{"compound": "zirconium molybdenum selenide ZrMoSe4", "space_group": "Pmmn", "method": "r2SCAN+rVV10", "density [g/cm³]": 6.126, "mean distance to the nearest neighbour [Å]": 2.578, "lattice constant a [Å]": 3.478, "lattice constant b [Å]": 12.86, "lattice constant c [Å]": 6.095, "mean distance from the Se site to its 3 nearest neighbours [Å]": 2.621}
{"compound": "Sr2Cu intermetallic", "space_group": "Fm-3m", "system": "fixed Sr2Rh cell", "method": "HSE06", "mean Fermi velocity [10⁵ m/s]": 5.446}
{"compound": "CaMg2SeS2", "space_group": "Immm", "method": "SCAN+rVV10", "volume [Å³/atom]": 20.3}
{"compound": "barium arsenide BaAs", "space_group": "P-6m2", "method": "PBEsol", "lowest optical phonon at the zone centre (negative if imaginary) [cm⁻¹]": 82.14}
{"compound": "BaRh2In", "space_group": "R-3m", "method": "PET-OMAD-S (machine-learned potential)", "shear modulus (Hill average) [GPa]": 28.64, "Young's modulus (Hill average) [GPa]": 74.94, "elastic constant C11 [GPa]": 163.5, "elastic constant C12 [GPa]": 83.71, "elastic constant C13 [GPa]": 12.72, "elastic constant C33 [GPa]": 93.31}
{"compound": "CoPt3Al4 intermetallic", "space_group": "R3", "system": "pressure: 4.5 GPa", "method": "HSE06", "density of states within about 0.2 eV of the Fermi level [states/eV per atom]": 0.427}
{"compound": "monoclinic Ga2S3", "space_group": "Cc", "system": "pressure: 8 GPa", "method": "LDA", "volume [Å³/atom]": 18.0, "observed": "Ga2S3 (Cc) at ambient pressure: volume = 21.34 Å³/atom (294 K, diffraction)"}
{"compound": "FeCoNi2 intermetallic", "space_group": "P4/mmm", "system": "-1% (001) biaxial strain", "method": "MACE-MPA-0 (machine-learned potential)", "energy relative to the unstrained cell [meV/atom]": 2.266, "mean in-plane stress, positive in tension [GPa]": -3.326}
{"compound": "Tl4InBr3I2", "space_group": "C2/m", "method": "HSE06", "formation energy [eV/atom]": -0.85}
{"compound": "BaSrPdPtH8", "space_group": "Cm", "method": "PBEsol", "mean electronic relative permittivity": 5.533, "long-wavelength refractive index (mean over directions)": 2.352}
{"compound": "potassium sodium gold fluoride K2NaAuF6", "space_group": "Fm-3m", "method": "MS1", "remark": "doubtful: a missing or small moment may come from starting with too little spin, or none", "formation energy [eV/atom]": -2.02}
{"compound": "MoPt5 intermetallic", "space_group": "P-62m", "method": "PBEsol", "bulk modulus [GPa]": 297}